r2SCAN meta-GGA predicts that the (110) surface of MoB [I41/amd] (5.5 Å film) has a work function of 4.70 eV.

AM05 predicts that a (11-20)-oriented trigonal CrAgTe₂ surface [P-3m1] (slab thickness = 8.3 Å) has a work function of 4.72 eV.

r2SCAN meta-GGA predicts that a (11-20)-oriented hexagonal MoW₂N₃ surface [P-6m2] (slab thickness = 5.7 Å) has a work function of 4.51 eV.

DFT (PBE) predicts that V substituting for Ta in a sheet of TaWS4 (1 in 6) has a work function of 5.77 eV.

DFT (PBEsol) gives a (001)-oriented slab of nickel monosilicide (NiSi) (approximately 11 Å thick, with Co on the outermost Ni sites) a work function of 4.55 eV.

DFT-LDA gives a (001)-oriented monoclinic Al₃Y₂As₂ surface [C2/m] (slab thickness = 21.0 Å) a work function of 3.88 eV.

DFT (PBE) gives a (11-20)-oriented hexagonal Ag₃Pd surface [P-6m2] (slab thickness = 8.5 Å) a work function of 4.25 eV.

DFT (PBEsol) predicts that a (100)-oriented monoclinic Ni₄WHf surface [C2/m] (slab thickness = 7.8 Å) has a work function of 4.98 eV.

WC predicts that the (0001) surface of 4H-Ag [P63/mmc] (4.7 Å film) (remark: doubtful: the k-mesh, or the interpolation on it, may be too coarse) has a work function of 4.57 eV. In the lab, Ag (phase not stated) shows a work function of 4.26 eV (relatively uncertain, photoemission).

DFT-LDA gives a (10-11)-oriented surface of rhombohedral tetraindium tritelluride (In₄Te₃) [R-3m] (slab thickness = 3.7 Å) a work function of 4.55 eV.

DFT-LDA predicts that a (100)-oriented orthorhombic WTa surface [Cmmm] (slab thickness = 6.4 Å) has a work function of 4.31 eV.

DFT (PBEsol) gives a (110)-oriented slab of RuAl (approximately 8 Å thick, with Ti on the outermost Al sites) a work function of 4.87 eV.

PW91 predicts that neutral Te_Bi in a sheet of GeBi₂Te₄ (biaxial strain ε∥ = +1%, cell size 28 atoms) has a work function of 4.40 eV.

PBE+D3(BJ) gives a (0001)-oriented hexagonal diamond tin surface (slab thickness 11.3 Å, H-passivated) a work function of 4.47 eV.

DFT (PBE) gives a (110)-oriented orthorhombic NiIrSi₂ surface [Pmc2₁] (slab thickness = 8.7 Å) a work function of 4.58 eV.

DFT (PBE) gives a (110)-oriented L10 AuNi surface (slab thickness = 6.3 Å) a work function of 5.12 eV.

DFT (PBE) gives a (010)-oriented surface of monoclinic niobium diarsenide (NbAs₂) [C2/m] (slab thickness = 5.1 Å) a work function of 4.40 eV.

rVV10 predicts that a (010)-oriented orthorhombic WCrB₂ surface [Amm2] (slab thickness = 4.5 Å) (remark: doubtful) has a work function of 4.82 eV.

DFT (PBE) predicts that a (100)-oriented monoclinic Ag₂Pd surface [C2/m] (slab thickness = 12.7 Å) has a work function of 4.43 eV.

DFT (PBEsol) gives a (010) film of CoTe2 (about 9 Å thick, with S for the outermost Te) a work function of 5.04 eV.

WC predicts that the (100) surface of Ag2NiSn [P4/nmm] (6.3 Å film) has a work function of 4.55 eV.

PBE+D3(BJ) gives an isolated sheet of trigonal Pt₃Se₄Te₂ [P3m1] (2L) (remark: doubtful) a work function of 5.19 eV.

DFT-LDA predicts that a (100)-oriented tetragonal Pb₃STe₂ surface [I4/mmm] (slab thickness = 6.7 Å) has a work function of 4.40 eV.

DFT (PBEsol) predicts that a (11-20)-oriented rhombohedral FeCo surface [R-3m] (slab thickness = 5.0 Å) has a work function of 4.28 eV.

r2SCAN meta-GGA predicts that a (100)-oriented monoclinic Mo₂W₃Nb₂ surface [C2/m] (slab thickness = 9.9 Å) has a work function of 3.84 eV.

vdW-DF gives a (110)-oriented cubic AlFe₂W surface [Fm-3m] (slab thickness = 8.3 Å) (remark: not the ground state) a work function of 4.62 eV.

DFT (PBE) gives the (11-20) surface of δ-AuSn [P63/mmc] (8.6 Å film) a work function of 4.15 eV.

WC predicts that the (001) surface of Ni3In2Sb2 [C2/m] (5.1 Å film) has a work function of 4.28 eV.

PBE+D3(BJ) gives an isolated sheet of 2H-tantalum(IV) sulfide [P6₃/mmc] (5L) a work function of 5.95 eV. Experimentally, TaS2 (P63/mmc) has a work function of 5.6 eV.

DFT (PBEsol) predicts that a (001)-oriented slab of Fe₂MgO₃ (approximately 13 Å thick, with Ni on the outermost Fe sites) has a work function of 4.61 eV.

DFT (PBEsol) predicts that a (110)-oriented surface of tetragonal molybdenum monoarsenide (MoAs) [I4₁md] (slab thickness = 8.2 Å) has a work function of 4.46 eV.

DFT (PBE) predicts that a (001)-oriented monoclinic NiRuSi₂ surface [P2₁] (slab thickness = 4.6 Å) has a work function of 4.49 eV.